Q: What does HSE06@PBE give for the (010) surface of Ga3Al2P4As (space group Cm) (3.9 Å film)?
A: The computed smallest direct gap is 2.846 eV.

Task: estimate the PBE result for HfGeO$_4$ (space group No. 7).
Answer: formation energy -2.56 eV/atom

Q: What does MACE-MPA-0 (machine-learned potential) give for a neutral Se vacancy ($\mathrm{V_{Se}}$) (next to 3 Ge and 3 Sn) in SnGe$_3$Se$_2$Te$_2$ (space group No. 160) (32-site supercell, all Δμ = 0 relative to the elemental phases) (remark: doubtful: it includes the strain energy of another functional's geometry)?
A: The formation energy is 1.64 eV.

Q: What does LAK give for a neutral Al vacancy ($\mathrm{V_{Al}}$) in Ga$_2$AlInO$_6$ (space group No. 146) (40-atom supercell)?
A: The net spin moment of the cell is 3 μB and the largest spin moment on one atom is 0.345 μB.

Task: estimate the PBEsol result for a neutral Ga vacancy ($\mathrm{V_{Ga}}$) in ordered Ga$_{0.5}$Al$_{0.5}$P (space group No. 156) (36-atom supercell) (remark: doubtful).
Answer: net spin moment of the cell 0.249 μB and largest spin moment on one atom 0.042 μB

Experiment gives GeS (Pnma) a band gap of 1.6 eV (nanostructure, 60 layers, absorption edge).
Q: What does HSE06@PBE give for a sheet of orthorhombic GeS (space group Pnma) (4 layers)?
A: The computed band gap is 1.87 eV.

Q: What does LDA give for SbGaSe$_2$S (space group No. 6) (remark: doubtful: it includes the strain energy of another functional's geometry)?
A: The formation energy is -0.37 eV/atom.

When CdO (Fm-3m) is measured, the mean surface energy is 0.5 J/m² (rough surface enthalpy from heat of dissolution of powder, heat of solution calorimetry).
Q: What does WC give for the rocksalt CdO(001) surface (18.8 Å slab) (remark: doubtful: it includes the strain energy of another functional's geometry)?
A: The surface energy is 0.69 J/m2.